[optB86b-vdW] K₂CaC₂O₆ (C2/m): calculated largest gap near EF = 4.466 eV, calculated energy gap between occupied and unoccupied states = 4.466 eV
[PBEsol] InGa₅P₆ (P1): calculated largest gap near EF = 1.210 eV, calculated energy gap between occupied and unoccupied states = 1.210 eV
[PBE+D3(BJ)] ordered Sn₀.₅Si₀.₂₅Ge₀.₂₅C (P4̄m2): calculated largest gap near EF = 1.257 eV, calculated energy gap between occupied and unoccupied states = 1.257 eV
[PBE+D3(BJ)] WMo3S8 (Pmm2), Sb substituting for Mo (site 3 of 3), 1 in 6: calculated largest gap near EF = 0.421 eV, calculated energy gap between occupied and unoccupied states = 0.000 eV
[PBE] Tl₃AsSe₃ (R3m), I incorporated on the Se sublattice (I_Se), site fraction 1/12: calculated largest gap near EF = 0.545 eV, calculated energy gap between occupied and unoccupied states = 0.028 eV [experimental value: undoped Tl3AsSe3 (R3m): band gap 1.3 eV]
[AM05] calcite-type InBO₃: calculated largest gap near EF = 2.517 eV, calculated energy gap between occupied and unoccupied states = 2.517 eV [experimental value: band gap 5.3 eV (calcite type, powder)]
[HSE06] ordered MgS₀.₅Se₀.₂₅Te₀.₂₅ (Imma), P incorporated on the S sublattice (P_S) (site 1 of 2), site fraction 1/8: calculated largest gap near EF = 1.057 eV, calculated energy gap between occupied and unoccupied states = 0.000 eV
[PBE] ordered InSe₀.₅S₀.₅, Sb incorporated on the Se sublattice (Sb_Se) in a sheet, dopant: Sb, 11.1%: calculated largest gap near EF = 1.228 eV, calculated energy gap between occupied and unoccupied states = 0.000 eV
[PBEsol] ordered Hg₀.₂₅Zn₀.₇₅S (P4̄m2), neutral S on the Hg site (S_Hg), +1.2% biaxial strain in the (001) plane of the ordered structure, 32-atom supercell: calculated largest gap near EF = 0.899 eV, calculated energy gap between occupied and unoccupied states = 0.899 eV
[WC] Sc₂Ge₂S₅, N incorporated on the S sublattice (N_S) (next to 6 Ge) in a sheet, dopant: N, 5%: calculated largest gap near EF = 1.183 eV, calculated energy gap between occupied and unoccupied states = 0.000 eV
[PBE] zinc-blende ZnS (F4̄3m): calculated largest gap near EF = 2.217 eV, calculated energy gap between occupied and unoccupied states = 2.217 eV [experimental value: band gap 3.8 eV (cubic, single crystal)]
[PBEsol] tetragonal Sr₂NiWO₆: calculated largest gap near EF = 0.759 eV, calculated energy gap between occupied and unoccupied states = 0.759 eV [experimental value: band gap 3.17 eV (powder, diffuse reflectance)]
[r2SCAN] NaScO₂ (I4₁/amd): calculated largest gap near EF = 4.046 eV, calculated energy gap between occupied and unoccupied states = 4.046 eV
[GFN1-xTB (tight binding)] ordered WS₁.₅Se₀.₅ (R3m), Sb incorporated on the S sublattice (Sb_S) (site 1 of 3), site fraction 1/12: calculated largest gap near EF = 0.867 eV, calculated energy gap between occupied and unoccupied states = 0.000 eV
[PBE] Zn2InAl3O8 (P1), F substituting for O (site 1 of 8), 1 in 16: calculated largest gap near EF = 1.845 eV, calculated energy gap between occupied and unoccupied states = 0.000 eV
[HSE06] Cd₃SSeTe (P3m1), neutral Se vacancy (V_Se), -1.5% biaxial strain in the (0001) plane of the ordered structure, 24-atom supercell: calculated largest gap near EF = 1.131 eV, calculated energy gap between occupied and unoccupied states = 1.131 eV
[PBEsol] ZnAl₂Se₂Te₂ (C2), Si incorporated on the Al sublattice (Si_Al) (site 1 of 2), dopant: Si, 25%: calculated largest gap near EF = 0.524 eV, calculated energy gap between occupied and unoccupied states = 0.000 eV
[r2SCAN+D3(BJ)] ordered MoSSe₀.₅Te₀.₅ (P3m1), I incorporated on the Te sublattice (I_Te), site fraction 1/4: calculated largest gap near EF = 0.237 eV, calculated energy gap between occupied and unoccupied states = 0.000 eV
[LDA] HfSiO4 (F-43m), neutral Hf vacancy, 24-atom cell: calculated largest gap near EF = 4.056 eV, calculated energy gap between occupied and unoccupied states = 0.000 eV [experimental value: undoped HfSiO4 (amorphous): band gap 6.0 eV]
[LDA] BiSbSe₂Te, Si incorporated on the Sb sublattice (Si_Sb) in a sheet, site fraction 1/7 (remark: doubtful: the moment doesn't fit the electron count, so bands are partly filled on this k-mesh): calculated largest gap near EF = 0.351 eV, calculated energy gap between occupied and unoccupied states = 0.000 eV
[LDA] SnGe₂Te₃ (Cm), neutral Ge vacancy (V_Ge) (site 1 of 2), 24-atom host supercell: calculated largest gap near EF = 0.565 eV, calculated energy gap between occupied and unoccupied states = 0.000 eV
[r2SCAN] ordered In₀.₅Al₀.₅P₀.₇₅As₀.₂₅ (R3m): calculated largest gap near EF = 1.705 eV, calculated energy gap between occupied and unoccupied states = 1.705 eV
[HSE06] MnNiF₄ (Cmmm), neutral Mn vacancy (V_Mn), 24-atom host supercell: calculated largest gap near EF = 1.927 eV, calculated energy gap between occupied and unoccupied states = 1.580 eV, cell spin magnetic moment = 5 Bohr magnetons, maximum site-projected spin moment = 4.191 Bohr magnetons
[LDA] HgZn₂SeTe₂ (Cm), neutral Hg on the Se site (Hg_Se), +4.5% biaxial strain in the (101̄0) plane of the ordered structure, 24-atom supercell: calculated largest gap near EF = 0.231 eV, calculated energy gap between occupied and unoccupied states = 0.231 eV
[PBEsol] ordered Sn₀.₂₅Ge₀.₅Si₀.₂₅O₂ (C2/m), neutral Si on the Ge site (Si_Ge), 36-atom host supercell: calculated largest gap near EF = 1.842 eV, calculated energy gap between occupied and unoccupied states = 1.842 eV
[r2SCAN] ordered Sc₀.₈In₀.₂N (R3̄m): calculated largest gap near EF = 0.851 eV, calculated energy gap between occupied and unoccupied states = 0.851 eV
[PBEsol+U+D3] LiNbO3-type ZnSnO₃ (R3c): calculated largest gap near EF = 1.249 eV, calculated energy gap between occupied and unoccupied states = 1.249 eV [experimental value: band gap 3.4 eV]
[LDA] GaAl₂PAs₂ (Pm), Ge incorporated on the P sublattice (Ge_P) (next to 3 Al and 1 Ga), site fraction 1/4: calculated largest gap near EF = 0.745 eV, calculated energy gap between occupied and unoccupied states = 0.000 eV
[r2SCAN] antifluorite K₂Te, I incorporated on the Te sublattice (I_Te), site fraction 1/8 (remark: doubtful: the moment doesn't fit the electron count, so bands are partly filled on this k-mesh): calculated largest gap near EF = 2.280 eV, calculated energy gap between occupied and unoccupied states = 0.000 eV
[LAK] In2GaAlN4 (I-4), neutral In vacancy (site 1 of 2), under +1.5% of biaxial strain in the (001) plane, 32-atom cell: calculated largest gap near EF = 0.425 eV, calculated energy gap between occupied and unoccupied states = 0.000 eV
[SCAN] GeSb₂Te₄ (R3m): calculated largest gap near EF = 0.201 eV, calculated energy gap between occupied and unoccupied states = 0.201 eV
[PBEsol] ordered GeSb₂Se₁.₅Te₂.₅, neutral Sb vacancy (V_Sb) (site 2 of 4) in a sheet, 28-atom host supercell: calculated largest gap near EF = 0.487 eV, calculated energy gap between occupied and unoccupied states = 0.000 eV